DFT results

[r²SCAN] CsInBr₂ [Amm2, #38]: average volume per atom = 38 Å^3/atom
[r²SCAN] LuMoB4 [Cmmm]: average volume per atom = 10 Å^3/atom
[HSEsol] NaAu₂P [P4/nmm, #129]: average volume per atom = 21 Å^3/atom
[r2SCAN+rVV10] Rb₂Li₃I₅ [C2/m, #12]: average volume per atom = 35 Å^3/atom
[optB86b-vdW] Si₂O₃ClF [P3, #143]: average volume per atom = 19 Å^3/atom
[GGA-PBE] Heusler Ni₂HfSn: average volume per atom = 16 Å^3/atom [experimental value: volume = 15.19 Å³/atom (diffraction)]
[r2SCAN+U] Na3Fe6O10 [P1]: average volume per atom = 11 Å^3/atom
[GGA-PBE] Cs2MnTe2 [Ibam]: average volume per atom = 44 Å^3/atom [experimental value: volume = 43.20 Å³/atom (diffraction)]
[r²SCAN] LuOs₂Ge₂ [I4/mmm, #139]: average volume per atom = 17 Å^3/atom
[r²SCAN] RuOsTe4 [P21/c]: average volume per atom = 22 Å^3/atom
[r²SCAN] CdAl₂GeN₄ [I-42m, #121]: average volume per atom = 12 Å^3/atom
[r²SCAN] elpasolite Cs₂NaCeBr₆: average volume per atom = 38 Å^3/atom
[r2SCANh] RbLiLu₂O₄ [R3m, #160]: average volume per atom = 14 Å^3/atom
[r²SCAN] PtCd₃Zn [Cmcm, #63]: average volume per atom = 23 Å^3/atom
[GGA-PBE] La₂NiMnO₆ (lanthanum nickel manganite) [I4/m, #87]: average volume per atom = 12 Å^3/atom
[r²SCAN] Ti₃Pd₃AlSi₂ [P-62m, #189]: average volume per atom = 15 Å^3/atom
[r²SCAN] BaLaCu2O6 [P4/mmm]: average volume per atom = 12 Å^3/atom
[r²SCAN] ReTcCoP [I-4, #82]: average volume per atom = 13 Å^3/atom
[r2SCAN+rVV10] CsAgCd2P2 [C2/m]: average volume per atom = 26 Å^3/atom
[r2SCAN+rVV10] Re₂TeSe₃ [P-1, #2]: average volume per atom = 22 Å^3/atom
[GGA-PBEsol] Pb₂HgF₆ [P31c, #159]: average volume per atom = 15 Å^3/atom
[r2SCAN+U] Ba₂Co₂O₅ [P2₁, #4]: average volume per atom = 15 Å^3/atom
[r²SCAN] RhNbO₄ [P2₁, #4]: average volume per atom = 11 Å^3/atom
[r2SCAN+rVV10] Mg₃SbAs [P6₃mc, #186]: average volume per atom = 26 Å^3/atom
[r2SCAN+U] La₄Ni₃O₁₂ [R-3, #148], spin polarization neglected: average volume per atom = 11 Å^3/atom
[r²SCAN] TlLu₆Sc₅O₁₈ [P2₁/c, #14]: average volume per atom = 12 Å^3/atom
[r²SCAN] Cs₂PaF₇ [C2/c, #15]: average volume per atom = 18 Å^3/atom [experimental value: volume = 18.07 Å³/atom (100 K, diffraction)]
[r²SCAN] LiAg [C2/m, #12]: average volume per atom = 16 Å^3/atom [experimental value: LiAg (Pm-3m): volume = 15.90 Å³/atom (diffraction)]
[HSEsol] K2PdBr2Cl4 [I4/mmm]: average volume per atom = 27 Å^3/atom
[r2SCAN+rVV10] Cd(OH)₂·4H₂O [C2, #5]: average volume per atom = 8 Å^3/atom
[r²SCAN] Ti8H7 [Fm-3m]: average volume per atom = 10 Å^3/atom
[r2SCAN+rVV10] Li₃Ni₂Mn₃O₈ [R-3m, #166]: average volume per atom = 9 Å^3/atom